YAuSi [P-6m2], (11-20) surface, 8.5 Å film by r2SCAN -> density of states within about 0.2 eV of the Fermi level 0.433 states/eV per atom
CuMoZr2 [P4/mmm], (110) surface, 9.4 Å slab by r2SCAN -> density of states within about 0.2 eV of the Fermi level 0.963 states/eV per atom
CuPdBaSb2 [P4/nmm], (100) surface, 4.7 Å slab by PBEsol (remark: doubtful) -> density of states within about 0.2 eV of the Fermi level 0.439 states/eV per atom
PdTl2 [I4/mcm] by SG4 -> density of states within about 0.2 eV of the Fermi level 0.423 states/eV per atom
InRh2Mg [Fm-3m] by OFR2 -> density of states within about 0.2 eV of the Fermi level 0.338 states/eV per atom, mean Fermi velocity 6.905 10⁵ m/s
B20 AlPt [P213], (001) surface, 4.9 Å slab by vdW-DF2 (remark: doubtful) -> density of states within about 0.2 eV of the Fermi level 0.392 states/eV per atom
NiMn3 [P63/mmc], (10-10) surface, 12.8 Å slab by LDA -> density of states within about 0.2 eV of the Fermi level 0.819 states/eV per atom
InRuZr6 [R-3], (10-10) surface, 11.7 Å slab by r2SCAN -> density of states within about 0.2 eV of the Fermi level 1.095 states/eV per atom
Mo2V3 [R-3m], (11-20) surface, 6.3 Å slab by LDA -> density of states within about 0.2 eV of the Fermi level 1.335 states/eV per atom
RuMnLaP2 [I-4m2], (100) surface, 10.0 Å slab by LDA -> density of states within about 0.2 eV of the Fermi level 0.868 states/eV per atom, spin polarisation near the Fermi level -16.32 %, largest spin moment on one atom 1.962 μB
MoAl2 [Cmcm], (001) surface, 11.0 Å film by r2SCAN -> density of states within about 0.2 eV of the Fermi level 0.557 states/eV per atom
Cu3Ag4 [C2/m] by HSEsol -> density of states within about 0.2 eV of the Fermi level 0.217 states/eV per atom
Y2C electride [R-3m], (11-20) surface, 10.7 Å film by LDA -> density of states within about 0.2 eV of the Fermi level 0.805 states/eV per atom
Pt7Mg3, (100) slab, approximately 14 Å thick, {110} in cubic notation, with cadmium replacing the outermost magnesium by PBEsol -> density of states within about 0.2 eV of the Fermi level 0.664 states/eV per atom
CoAsS [Pmn21], (010) surface, 9.1 Å slab by r²SCAN+SOC -> density of states within about 0.2 eV of the Fermi level 0.273 states/eV per atom
La3Ti2N6 [I4/mmm], (101) surface, 3.9 Å film by HSE06 -> density of states within about 0.2 eV of the Fermi level 0.316 states/eV per atom
NiDy2BaO5 [Immm] by PBEsol -> density of states within about 0.2 eV of the Fermi level 1.510 states/eV per atom, spin polarisation near the Fermi level -93.98 %, largest spin moment on one atom 4.795 μB
AlPt2CaSi [P4/nmm], (100) surface, 16.5 Å slab by HSE12 -> density of states within about 0.2 eV of the Fermi level 0.375 states/eV per atom
Co2La4Mg3 [P2/m], (110) surface, 9.9 Å slab by PBEsol -> density of states within about 0.2 eV of the Fermi level 0.969 states/eV per atom
GaCu2Mn [Fm-3m] by r2SCAN -> density of states within about 0.2 eV of the Fermi level 0.291 states/eV per atom, mean Fermi velocity 8.558 10⁵ m/s, spin polarisation near the Fermi level -6.25 %, largest spin moment on one atom 3.811 μB
Ni2Fe [Cmcm], (001) surface, 5.2 Å slab by PBEsol -> density of states within about 0.2 eV of the Fermi level 0.920 states/eV per atom, spin polarisation near the Fermi level -60.52 %, largest spin moment on one atom 3.050 μB
InCu3Au [Imma], (001) surface, 12.7 Å slab by HSE06 -> density of states within about 0.2 eV of the Fermi level 0.223 states/eV per atom
NiCoFe [Pnma], (001) surface, 11.2 Å slab by PBEsol -> density of states within about 0.2 eV of the Fermi level 0.993 states/eV per atom, spin polarisation near the Fermi level -66.56 %, largest spin moment on one atom 2.936 μB
NiLaSb [P63/mmc], (11-20) surface, 10.9 Å slab by r²SCAN+rVV10 -> density of states within about 0.2 eV of the Fermi level 0.205 states/eV per atom
ZnNiIrBa [R3m], (11-20) surface, 8.5 Å slab by r²SCAN+rVV10 -> density of states within about 0.2 eV of the Fermi level 0.707 states/eV per atom
InZnScMg [F-43m] by r2SCAN -> density of states within about 0.2 eV of the Fermi level 0.344 states/eV per atom, mean Fermi velocity 5.697 10⁵ m/s
PtCo [P4/nmm] by MS1 -> density of states within about 0.2 eV of the Fermi level 0.777 states/eV per atom, mean Fermi velocity 4.525 10⁵ m/s, spin polarisation near the Fermi level -56.13 %, largest spin moment on one atom 2.039 μB [experiment: PtCo (P4/mmm): ordered moment 1.7 μB (for Co, on a powder)]
Zn2HfSc, (110) slab, thickness ≈ 9 Å, Y substituted for the outermost Hf by r2SCAN -> density of states within about 0.2 eV of the Fermi level 0.968 states/eV per atom
Ni2CaP4 [Fddd], (010) surface, 4.6 Å slab by optPBE-vdW (remark: doubtful) -> density of states within about 0.2 eV of the Fermi level 0.472 states/eV per atom
Cu2Pd3W [P4/mmm], (110) surface, 5.9 Å slab by GAM -> density of states within about 0.2 eV of the Fermi level 0.620 states/eV per atom
MgNbCo2 [Fm-3m], (110) surface, 6.3 Å film by PBEsol -> density of states within about 0.2 eV of the Fermi level 0.835 states/eV per atom, largest spin moment on one atom 0.000 μB
FeAs4 [C2/m] by PBEsol+SOC -> density of states within about 0.2 eV of the Fermi level 0.091 states/eV per atom